Compound	Functional	Largest atomic moment [μB]	Magnetisation [T]	observed
rhombohedral lanthanum cobalt manganite	r2SCAN+U	2.76	0.59	La2CoMnO6 (P21/c): saturation moment per atom 0.568 μB (powder, 5 K, vibrating-sample magnetometry at 5 T)